Within LDA+U, hexagonal HoCo3B2 (space group P6/mmm) ([11-20] axis strained uniaxially by +1.5%) (remark: doubtful) is found to have an electronic density of states near the Fermi level (within about 0.2 eV) of 0.551 states/eV per atom and a spin polarization around the Fermi energy of -6.47 %. Within QSGW, cubic TaRhSn (space group F-43m) is found to have a theoretical VBM–CBM gap of 1.59 eV. Within rSCAN, cubic VIrGe (space group F-43m) is found to have a formation energy from the elements of -0.55 eV/atom. Within r2SCAN+SOC, Ge4Sn (space group R3m) is found to have an electronic density of states near the Fermi level (within about 0.2 eV) of 0.028 states/eV per atom. tetragonal Hf2Ti2N3 (space group I4/mmm) was studied in PBEsol, where its intrinsic resistivity at 300 K equals 34.4 μΩ·cm. Within r2SCAN+SOC, rock-salt PbTe (space group Fm-3m) (+2.25% uniaxial strain along [110]) is found to have a mean atomic volume of 35.0 Å^3/atom. Experiment gives unstrained PbTe (Fm-3m) a volume of 33.61 Å³/atom (298 K, diffraction). cubic Ti6PtAu (space group Pm-3) (lattice parameters set to Ti6PtIn values) was studied in r2SCAN, where its electronic density of states near the Fermi level (within about 0.2 eV) equals 1.107 states/eV per atom. Within HSE06, rhombohedral NaAsTe2 (space group R-3m) is found to have a theoretical VBM–CBM gap of 1.23 eV. Within PET-OMat-S+D3(BJ) (machine-learned potential), monoclinic ZrPtS4 (space group C2/m) is found to have a mean atomic volume of 19.7 Å^3/atom. Within PBEsol, trigonal In2AlN3 (space group P-3m1) (remark: without LO-TO splitting) is found to have a highest optical phonon frequency at Γ of 604 cm^-1. Within r2SCAN, tetragonal Au3AsTe4 (space group I-42m) (under biaxial strain of +2.25% in the (001) plane) is found to have an electronic density of states near the Fermi level (within about 0.2 eV) of 0.428 states/eV per atom, a total energy per atom referenced to zero strain of 3.528 meV/atom and an average in-plane stress (tensile positive) of 0.796 GPa. trigonal Ti3C2 (space group P-3m1) was studied in PBEsol, where its min. optical phonon freq. at Γ (imag. as negative) equals 176.0 cm^-1. rhombohedral SrMgS2O8 (space group R-3) was studied in r2SCAN, where its min. optical phonon freq. at Γ (imag. as negative) equals 102.6 cm^-1. Within r2SCAN, WPtCd (space group P4/nmm) (-3% biaxial strain in the (001) plane) is found to have an a of 2.716 Å, a unit-cell parameter c of 13.27 Å, a ρ of 16.67 g/cc, an average distance from each atom to its closest neighbor of 2.716 Å, a minimum first-shell distance around Cd of 2.716 Å and a d_max from Cd to its first coordination shell of 3.294 Å. Within PBEsol, orthorhombic ordered Sn0.375Ge0.375Si0.25 (space group Pmm2) is found to have a min. optical phonon freq. at Γ (imag. as negative) of 39.01 cm^-1. monoclinic InBr3 (space group C2/m) was studied in HSE06+D3, where its mean Br–neighbor distance (2 nearest neighbors) equals 2.689 Å.